First-principles data

1. NbV<sub>5</sub>Fe<sub>2</sub> (I4/mmm, no. 139): OFR2 N(E) within ~0.4 eV of E<sub>F</sub> 0.789 states/eV per atom
2. Sc<sub>3</sub>C (11-20) (R-3m, no. 166), thickness t = 6.5 Å: DFT (PBEsol) work function Φ 3.0 eV
3. ferroelectric orthorhombic HfO<sub>2</sub>, F<sub>O</sub> center (4-fold site), 1 out of 16: DFT (PBEsol) substitution energy E<sub>sub</sub> 2.2 eV
4. Mn<sub>2</sub>Fe<sub>2</sub>CoPd<sub>2</sub>Ni (Fmmm, no. 69): MACE-MPA-0 (machine-learned potential) elastic Debye temperature θ<sub>D</sub> 399.3 K
5. V5MnSi2 (P-4m2): HSEsol (remark: doubtful: the average over energy may be far from the value at the Fermi level itself, and can even change the other way) N(E) within ~0.4 eV of E<sub>F</sub> 0.446 states/eV per atom
6. ScS (P63/mmc): rev-vdW-DF2 (remark: doubtful: it includes the strain energy of another functional's geometry) ΔH<sub>f</sub> -2.1 eV/atom [observed: ScS (Fm-3m): formation enthalpy -413 kJ/mol, or -2.14 eV/atom (powder, 298 K, mass-loss Knudsen effusion)]
7. Ti2NbAl5 (I4/mmm), (100) surface, 7.8 Å film: hybrid DFT (HSE06) (remark: doubtful: it includes the strain energy of another functional's geometry) surface energy per unit area 1.8 J m⁻²
8. Zr<sub>4</sub>C<sub>2</sub>SbS (11-20) (P-6m2, no. 187), thickness t = 6.8 Å: vdW-DF2 (remark: doubtful: it includes the strain energy of another functional's geometry) surface energy per unit area 1.6 J m⁻²
9. YMoO<sub>4</sub> (I4<sub>1</sub>/amd, no. 141): MS0 largest on-site spin moment 0.730 μ_B
10. ScAu<sub>8</sub>Ga<sub>2</sub> (001) (C2/m, no. 12), thickness t = 6.5 Å: HISS N(E) within ~0.2 eV of E<sub>F</sub> 0.292 states/eV per atom
11. GaAl<sub>2</sub>PSb<sub>2</sub> (010) (Cm, no. 8), thickness t = 8.4 Å: DFT (r2SCAN) conduction band minimum below the vacuum level 4.1 eV
12. ordered Sn<sub>0.5</sub>Ge<sub>0.5</sub>Te (Pmc2<sub>1</sub>, no. 26), nanosheet, thickness of 2 layers: r2SCAN+rVV10 (remark: doubtful: the cells may differ in a second way, such as a distortion that only some of them made, so their differences needn't come from the stated change) conduction band minimum below the vacuum level 3.3 eV
13. Hf<sub>2</sub>CuAs<sub>4</sub> (P-4m2, no. 115), Ag<sub>Cu</sub> center, 1 out of 4: hybrid DFT (HSE06) substitution energy E<sub>sub</sub> 0.6 eV
14. AgCl (R3m, no. 160), neutral V<sub>Cl</sub> center (site 2 of 3), 24-atom simulation cell: DFT (r2SCAN) calculated largest gap near E<sub>F</sub> 2.036 eV, calculated gap between the highest occupied and lowest unoccupied levels 0.000 eV [observed: undoped AgCl (Fm-3m): band gap 3.0 eV]
15. TiTaC<sub>2</sub> (R-3m, no. 166): DFT (PBEsol) length of lattice vector a 3.098 Å, c 60.38 Å
16. SrCa<sub>5</sub>Te<sub>6</sub> (C2/m, no. 12), I<sub>Te</sub> center (site 1 of 2), 1 out of 18: hybrid DFT (HSE06) calculated largest gap near E<sub>F</sub> 2.373 eV, calculated gap between the highest occupied and lowest unoccupied levels 0.000 eV
17. Ta5Ru6Pt (C2/m), neutral Ru vacancy (next to 1 Pt, 5 Ru and 7 Ta), 24-atom cell, from the pure elements: MS0 (remark: doubtful: it includes the strain energy of another functional's geometry) E<sub>form</sub> 2.3 eV
18. Zn8S3Se3Te2 (P3m1), neutral Se-on-Te antisite (site 1 of 2), 48-atom cell, from the pure elements: DFT (PBEsol) E<sub>form</sub> -0.8 eV
19. Sc<sub>2</sub>TaNbGe<sub>2</sub> (P-4m2, no. 115): DFT (PBEsol) (remark: without LO-TO splitting) highest optical phonon frequency at Γ 252 cm-1
20. PbNbF<sub>6</sub> (Fm-3m, no. 225): DFT (PBEsol) N(E) within ~0.4 eV of E<sub>F</sub> 1.019 states/eV per atom
21. AuGaS<sub>2</sub> (11-20) (R-3m, no. 166), thickness t = 3.6 Å: hybrid DFT (HSE06) ionization potential (IP) 6.9 eV
22. Sc<sub>2</sub>NiGa (P4/mmm, no. 123), neutral V<sub>Ni</sub> center, 32-atom simulation cell: DFT (LDA) N(E) within ~0.4 eV of E<sub>F</sub> 0.696 states/eV per atom
23. InGa3NAs3 (Pm): DFT (r2SCAN) length of lattice vector a 5.425 Å, unit cell dimension b 3.861 Å, c 7.876 Å
24. Ag<sub>2</sub>Al<sub>3</sub> (10-11) (R-3m, no. 166), thickness t = 7.6 Å: EAM (force field) surface energy per unit area 1.1 J m⁻²